- SnSSe (P21/m): rev-vdW-DF2 calculated E_gap 0.53 eV; vs experiment: SnSSe (alloy, P-3m1): band gap = 1.59 eV (nanostructure, diffuse reflectance)
- SrCaNI (P6₃mc): GW (G₀W₀@HSE06) calculated E_gap 3.49 eV